Computed values

zinc-blende InSb, +1% [110] uniaxial strain
functional: WC
E(ε) − E(0): 0.422 meV atom⁻¹
uniaxial stress (tension positive): 0.544 GPa

CaPd<sub>2</sub>As<sub>2</sub> (I4/mmm), ε<sub>biax</sub> = +3% in the (001) plane
functional: SevenNet-l3i5 (machine-learned potential)
remark: without LO-TO splitting
top zone-centre optical mode: 236 cm⁻¹

rutile-type WO<sub>2</sub>
functional: PBE
remark: without LO-TO splitting
top zone-centre optical mode: 707 cm⁻¹

VO<sub>2</sub>(B)
functional: PBEsol
a-axis lattice constant: 11.87 Å
unit cell dimension b: 3.702 Å
lattice parameter c: 6.317 Å
mass density: 4.151 g cm⁻³
nearest-neighbor distance averaged over all atoms: 1.804 Å
conventional unit cell angle β: 107.0 °
observed: a = 12.03, b = 3.69, c = 6.42 Å (powder, on the paper's own axes), density 4.05 g/cm³ (VO2(B))

BiSbSe3, sheet
functional: PBEsol
ionisation energy: 5.6 eV

ordered AlSe<sub>0.5</sub>S<sub>0.5</sub> (R3m)
functional: PBEsol+D3
directional harmonic mean hole mass ⟨1/m<sub>h</sub>*⟩⁻¹: 0.464 m₀

Na<sub>3</sub>HfF<sub>8</sub> (Cmcm), ε<sub>biax</sub> = -1.5% in the (010) plane
functional: PET-OMAD-S (machine-learned potential)
E(ε) − E(0): 1.646 meV atom⁻¹
direction-averaged in-plane stress σ<sub>ip</sub> (positive for tension): -1.165 GPa

Mg3Zn3SSe5 (Cm), +2.25% biaxial strain in the (001) plane
functional: HSE06@PBE
computed minimum direct band gap: 2.424 eV

Fe<sub>3</sub>AlGe (Pm-3m)
functional: PBEsol
volume: 16 A^3/atom

half-Heusler TiCoSb, +1.2% [110] uniaxial strain
functional: PBE0
computed minimum direct band gap: 3.174 eV

W4Se3Te5 (P3m1), +1.6% biaxial strain in the (0001) plane, other dimensions held
functional: PBE
directional harmonic mean hole mass ⟨1/m<sub>h</sub>*⟩⁻¹: 1.200 m₀

BaPbZrNbO<sub>6</sub> (P4mm)
functional: PBE
mass density: 7.201 g cm⁻³
nearest-neighbor distance averaged over all atoms: 2.228 Å
a-axis lattice constant: 4.158 Å
lattice parameter c: 8.329 Å
mean first-shell distance ⟨R⟩ for the Nb site: 2.015 Å

ordered Ge<sub>0.375</sub>Si<sub>0.625</sub> (P3m1), +1.8% shear, axes [1-100] and [11-20]
functional: Tersoff (force field)
E(ε) − E(0): 1.164 meV atom⁻¹
shear stress τ: 0.986 GPa

HfSnW<sub>2</sub>N<sub>4</sub>O<sub>4</sub> (Cm)
functional: PET-OMat-S (machine-learned potential)
lowest zone-center optical phonon frequency (negative if imaginary): 55.46 cm⁻¹

MgI<sub>2</sub> (R-3m), (0001) biaxial strain, ε<sub>∥</sub> = -2.4%, ε<sub>⊥</sub> = 0
functional: PBE+D4
remark: without LO-TO splitting
top zone-centre optical mode: 281 cm⁻¹

Ba<sub>2</sub>OS (R-3m), (0001) biaxial strain, ε<sub>∥</sub> = +2%, ε<sub>⊥</sub> = 0
functional: PBEsol
static dielectric constant κ: 73

Si<sub>3</sub>As<sub>4</sub> (P-43m), with the lattice vectors of Ge<sub>3</sub>As<sub>4</sub>
functional: LDA
Poisson's ratio (Hill): 0.206
aggregate compressional wave velocity V<sub>P</sub>: 4.930 km/s
speed of sound (shear waves, polycrystal): 3.001 km/s
elastic Debye temperature θ<sub>D</sub>: 351.5 K

InLiH<sub>2</sub>F<sub>2</sub> (R3m)
functional: HSE06@PBE
computed minimum direct band gap: 4.104 eV

Cu<sub>2</sub>ScGaO<sub>4</sub> (P312)
functional: MACE-MPA-0 (machine-learned potential)
bulk modulus: 131 GPa

Ta<sub>3</sub>AlC<sub>2</sub> (P6<sub>3</sub>/mmc), ε<sub>biax</sub> = +1.2% in the (0001) plane
functional: PBE
density of states within about 0.4 eV of the Fermi energy: 0.226 states/eV per atom

Pd<sub>6</sub>GeSi<sub>2</sub> (P-6), under 6 GPa pressure
functional: PBE
volume: 14 A^3/atom

W3Ge2Si4 (Cm)
functional: r2SCAN
minimum first-shell coordination distance d<sub>min</sub> of Ge: 2.596 Å
maximum first-shell Ge–neighbour separation r<sub>max</sub>: 2.685 Å

LiAg<sub>2</sub>Sb (Fm-3m)
functional: PBEsol
volume: 18 A^3/atom

FeTe, sheet
functional: r2SCAN
total magnetic moment per atom: 1.2 μB/atom

barium ruthenium tin oxide Ba₂RuSnO₆ (P4/mmm, tetragonal), +2% [100] uniaxial strain
functional: PBE
lattice parameter c: 4.075 Å
mass density: 6.950 g cm⁻³
nearest-neighbor distance averaged over all atoms: 2.215 Å
minimum first-shell coordination distance d<sub>min</sub> of O: 2.037 Å
maximum first-shell O–neighbour separation r<sub>max</sub>: 2.113 Å
⟨ε<sub>⊥</sub>⟩: -0.447 %

Cd2MgS2Se (P3m1)
functional: PBE
mass density: 4.132 g cm⁻³
nearest-neighbor distance averaged over all atoms: 2.556 Å
a-axis lattice constant: 4.200 Å
lattice parameter c: 10.32 Å
⟨d⟩ from the Mg site to its 4 NNs: 2.539 Å

WMo3S6Se2 (Cm), at 6 GPa
functional: r2SCAN+D3(BJ)
remark: doubtful
effective mass of electrons: 0.50 m₀

IrNiGeSi (Pm)
functional: rev-vdW-DF2
density of states within about 0.2 eV of the Fermi energy: 0.355 states/eV per atom

AlBN<sub>2</sub> (R3m)
functional: GW (G₀W₀@PBEsol)
computed E<sub>g</sub>: 4.6 eV

TiSTe, sheet, both in-plane lattice constants changed by +2%
functional: PBEsol
remark: doubtful
density of states within about 0.2 eV of the Fermi energy: 0.373 states/eV per atom

Nb<sub>4</sub>CN<sub>3</sub> (Pm-3m), with the lattice vectors of Hf<sub>4</sub>CN<sub>3</sub>
functional: r2SCAN
bulk modulus: 229 GPa

ordered ZnS<sub>0.75</sub>Se<sub>0.25</sub> (Pm)
functional: PBEsol
static dielectric constant κ: 9